First-principles data

[r2SCAN] MnTa3S6 (P6322): atomic volume = 18.3 Å3/atom
[HSE06] TlInTeO6 (P321): atomic volume = 12.8 Å3/atom
[r2SCAN] CsNi2B2 (P21/c): atomic volume = 18.4 Å3/atom
[r2SCAN] KPt4CdSi2 (I-42m): atomic volume = 24.5 Å3/atom
[r2SCAN] SrCoAs (P213): atomic volume = 23.2 Å3/atom
[r2SCAN+rVV10] CdPd2Te6 (Pbca): atomic volume = 26.5 Å3/atom
[r2SCAN] Hf2Zr5B4N4 (P63/mmc): atomic volume = 12.0 Å3/atom
[r2SCAN] Li2Y3Au3 (P63/mcm): atomic volume = 22.2 Å3/atom
[r2SCAN+rVV10] Ag (P-3m1): atomic volume = 17.7 Å3/atom; vs experiment: Ag (Fm-3m): volume = 16.87 Å³/atom (diffraction)
[r2SCAN+rVV10] CuSn2Sb3 (Cc): atomic volume = 31.2 Å3/atom
[r2SCAN] Li2Ca9BiNi4Si8O32 (P1): atomic volume = 12.5 Å3/atom
[r2SCAN] TiGeO4 (P2/c): atomic volume = 9.7 Å3/atom